First-principles data

r2SCAN gives AgNi₄Se₈ (F-43m) (+1.6% uniaxial strain along [111]) a mean density of states in a window of roughly ±0.4 eV centred on EF of 0.552 states/eV per atom, an E(ε) − E(0) of 0.989 meV/atom and a uniaxial stress (tension positive) of 1.034 GPa.
optB88-vdW predicts that Ga₅Te₆ (C2/m) has a mean density of states in a window of roughly ±0.4 eV centred on EF of 0.328 states/eV per atom.
LDA gives Cu₁₅Ir (P-6m2) a mean density of states in a window of roughly ±0.4 eV centred on EF of 0.423 states/eV per atom.
HSE06 gives In₃AlMo₂Sc (Cmmm) (Cmmm order with 50% unlike pairs) a mean density of states in a window of roughly ±0.4 eV centred on EF of 0.421 states/eV per atom.
optB88-vdW gives MoSnS₄ (Pmma) (-0.8% biaxial strain in the (010) plane) a mean density of states in a window of roughly ±0.4 eV centred on EF of 0.339 states/eV per atom.
AM05 predicts that Zn₃MgSr₄ (P4/mmm) has a mean density of states in a window of roughly ±0.4 eV centred on EF of 0.711 states/eV per atom.
MS0 gives Au₃Cr (Pm-3m) (spins parallel) a mean density of states in a window of roughly ±0.4 eV centred on EF of 0.420 states/eV per atom, a spin polarisation in the vicinity of the Fermi level of 17.28 % and a largest on-site spin moment of 3.870 Bohr magnetons.
LDA predicts that TiSb4 (Ibam) has a mean density of states in a window of roughly ±0.4 eV centred on EF of 0.570 states/eV per atom.
r2SCAN gives Zn8Se5STe2 (F222) a mean density of states in a window of roughly ±0.4 eV centred on EF of 0.261 states/eV per atom.
r2SCAN gives IrCoTa (Pmmm) a mean density of states in a window of roughly ±0.4 eV centred on EF of 0.566 states/eV per atom.
HSE06 predicts that MnPd5 (Amm2) (+1.5% uniaxial strain along [100]) has a mean density of states in a window of roughly ±0.4 eV centred on EF of 0.722 states/eV per atom and a spin polarisation in the vicinity of the Fermi level of -20.21 %.
rSCAN gives WTaSi4C6 (P3m1) a mean density of states in a window of roughly ±0.4 eV centred on EF of 0.276 states/eV per atom.
LDA gives Ru₃Ir₃W₂ (P-3m1) a mean density of states in a window of roughly ±0.4 eV centred on EF of 0.568 states/eV per atom.
PBEsol+SOC predicts that AuCu3-type UPb3 (Pm-3m) has a mean density of states in a window of roughly ±0.4 eV centred on EF of 1.584 states/eV per atom, a largest on-site spin moment of 1.819 Bohr magnetons and a largest orbital moment magnitude on any atom of 2.857 Bohr magnetons. Experiment gives it an ordered moment of 1.7 μB (polycrystal, for U, 4.2 K, powder neutron diffraction).
PBEsol predicts that InMgPd₈Pt₂Ge₂ (I4/mmm) (+1.2% biaxial strain in the (001) plane) has a mean density of states in a window of roughly ±0.4 eV centred on EF of 0.643 states/eV per atom, an E(ε) − E(0) of 2.067 meV/atom and a mean in-plane normal stress in the tension-positive convention of 1.857 GPa.
r²SCAN+rVV10 gives C₈H₂₄Cl₂AgN₄O₈ (P-1) a mean density of states in a window of roughly ±0.4 eV centred on EF of 0.060 states/eV per atom.
r2SCAN gives Mn₃CoFe₂ (P2/m) (-1.5% biaxial strain in the (010) plane) (remark: doubtful) a mean density of states in a window of roughly ±0.4 eV centred on EF of 1.076 states/eV per atom and a largest on-site spin moment of 2.438 Bohr magnetons.
r2SCAN gives SrLaZn2Si2 (P-3m1) a mean density of states in a window of roughly ±0.4 eV centred on EF of 0.352 states/eV per atom.
HSE06 predicts that Sb₂AsTe (C2/m) (+4.5% shear strain between [010] and [100]) has a mean density of states in a window of roughly ±0.4 eV centred on EF of 0.492 states/eV per atom, an E(ε) − E(0) of 3.969 meV/atom and a σ_shear of 0.907 GPa.
PBEsol+SOC predicts that IrU (P2₁/c) (+4.5% uniaxial strain along [010], other dimensions held) (remark: doubtful) has a mean density of states in a window of roughly ±0.4 eV centred on EF of 2.447 states/eV per atom, a largest on-site spin moment of 1.092 Bohr magnetons and a largest orbital moment magnitude on any atom of 1.167 Bohr magnetons. Experiment gives unstrained IrU (P21/c) an ordered moment of 0.6 μB (for U).
r2SCAN predicts that Ti5Co6Ni (Immm) (+1.5% shear strain between [010] and [100]) has a mean density of states in a window of roughly ±0.4 eV centred on EF of 0.738 states/eV per atom, an E(ε) − E(0) of 0.634 meV/atom and a σ_shear of 1.098 GPa.
LDA gives PuIn3 (Pm-3m) a mean density of states in a window of roughly ±0.4 eV centred on EF of 1.537 states/eV per atom and a largest on-site spin moment of 5.121 Bohr magnetons.
HISS gives Sn₂Cu₄La (I4/mcm) a mean density of states in a window of roughly ±0.4 eV centred on EF of 0.210 states/eV per atom.
LDA gives Au₄Cr (I4/m) (spins up-up-down) a mean density of states in a window of roughly ±0.4 eV centred on EF of 0.536 states/eV per atom, a spin polarisation in the vicinity of the Fermi level of 12.08 %, a largest on-site spin moment of 3.303 Bohr magnetons and a ΔE relative to the FM-initialised state of -12.85 meV per Cr atom. Experimentally, Au4Cr (Au4X structure, I4/m) has an ordered moment of 3.2 μB (for Cr, literature magnetic measurement).
AM05 gives W2O5 (C2/c) (-3% biaxial strain in the (001) plane) a mean density of states in a window of roughly ±0.4 eV centred on EF of 0.292 states/eV per atom, an E(ε) − E(0) of 20.73 meV/atom and a mean in-plane normal stress in the tension-positive convention of -9.042 GPa.
LDA gives LiZrPdAl (P-43m) a mean density of states in a window of roughly ±0.4 eV centred on EF of 0.311 states/eV per atom.
r2SCAN gives CoAg7 (I4/mmm) (remark: doubtful) a mean density of states in a window of roughly ±0.4 eV centred on EF of 0.318 states/eV per atom.
r2SCAN predicts that Mn₅WSc₄ (P4/mmm) (no spin) has a mean density of states in a window of roughly ±0.4 eV centred on EF of 1.776 states/eV per atom and a total energy relative to the ferromagnetically initialized calculation of 834.2 meV per Mn atom.
HLE17 predicts that Nb2Se5 (Pmma) has a mean density of states in a window of roughly ±0.4 eV centred on EF of 0.786 states/eV per atom.
AM05 predicts that Nb₁₀Ta (C2/m) has a mean density of states in a window of roughly ±0.4 eV centred on EF of 1.415 states/eV per atom.
r²SCAN+rVV10 gives Mn₄V₂GeSi (P4/mmm) (P4/mmm order with 33% unlike pairs) a mean density of states in a window of roughly ±0.4 eV centred on EF of 0.920 states/eV per atom.
mBEEF gives Sn₄NbS₈Se₂ (P3m1) a mean density of states in a window of roughly ±0.4 eV centred on EF of 0.148 states/eV per atom.